Calculated properties

[HSE06 hybrid DFT] monoclinic Na5H3F2 (No. 12): theoretical smallest direct gap = 6.021 eV, directional harmonic mean hole mass ⟨1/m_h*⟩⁻¹ = 1.586 m0
[r2SCAN meta-GGA] trigonal RbScSnBr6 (No. 149): theoretical smallest direct gap = 2.873 eV
[WC] cubic Cs2O (No. 225), using the Rb2O cell parameters: theoretical smallest direct gap = 1.828 eV [observed: unstrained Cs2O (R-3m): smallest direct gap = 2.2 eV (powder, 4.2 K, optical absorption)]
[optB86b-vdW] hexagonal Ba3InN3 (No. 176): theoretical smallest direct gap = 0.346 eV
[HSE06 hybrid DFT] tetragonal CsCdP (No. 129): theoretical smallest direct gap = 1.169 eV, directional harmonic mean hole mass ⟨1/m_h*⟩⁻¹ = 0.521 m0
[r2SCAN meta-GGA] orthorhombic Cu2HgSiSe2Te2 (No. 42) (remark: doubtful: the gap is so narrow that the bands may be crossed or inverted): theoretical smallest direct gap = 0.276 eV
[DFT (PBEsol)] BeMgCd2Te4 (P-42m), +1.6% biaxial strain in the (001) plane, other dimensions held: theoretical smallest direct gap = 1.403 eV
[GW (G0W0 from r2SCAN)] InVO4 (Cmcm), +1.5% shear strain between [010] and [001]: theoretical smallest direct gap = 5.482 eV
[SCAN] Au2HgSiS2Se2 (C2): theoretical smallest direct gap = 1.882 eV
[HSE06 hybrid DFT] hexagonal CdZn2O3 (No. 186), using the MgZn2O3 cell parameters: theoretical smallest direct gap = 1.701 eV
[HSE06 hybrid DFT] orthorhombic Cd2OSe (No. 43), using the Mn2OSe cell parameters: theoretical smallest direct gap = 1.319 eV
[DFT (PBEsol)] tetragonal K2PdCl4 (No. 123): theoretical smallest direct gap = 1.541 eV [observed: optical gap = 1.83 eV (single crystal, 8 K, optical absorption)]
[DFT (PBEsol)] Ta2O5 (C2/m) (remark: doubtful: a label or description may not fit the structure that was computed): theoretical smallest direct gap = 3.380 eV [observed: Ta2O5 (Amm2): band gap = 4.0 eV (powder, diffuse reflectance)]
[DFT (PBEsol)] cubic LiCa4B3N6 (No. 229), using the LiSr4B3N6 cell parameters: theoretical smallest direct gap = 2.419 eV
[DFT-LDA] rhombohedral AlBN2 (No. 160), under 3 GPa: theoretical smallest direct gap = 3.795 eV
[DFT (PBEsol)] cubic Mg4SSe3 (No. 221), under 3 GPa: theoretical smallest direct gap = 1.956 eV
[HSE06 hybrid DFT] cubic Rb2NaRhF6 (No. 225): theoretical smallest direct gap = 4.516 eV
[HSE06 hybrid DFT] rhombohedral Cd2Be2S3Se (No. 160), uniaxial [1-100] strain of -1%: theoretical smallest direct gap = 2.594 eV
[WC] orthorhombic InAl2PAs2 (No. 44), under 4 GPa: theoretical smallest direct gap = 1.695 eV
[HSE06 hybrid DFT] monoclinic Ge3SSe2 (No. 15): theoretical smallest direct gap = 0.163 eV
[rVV10] tetragonal HgZnSi2P4 (No. 82): theoretical smallest direct gap = 1.639 eV
[mTASK] cubic Li2ZnSi (No. 216): theoretical smallest direct gap = 1.697 eV
[GW (G0W0 from HSE06)] Cd2ZnSTe2 (Imm2): theoretical smallest direct gap = 1.688 eV
[r2SCAN+D3(BJ)] hexagonal BaSb (No. 187): theoretical smallest direct gap = 1.093 eV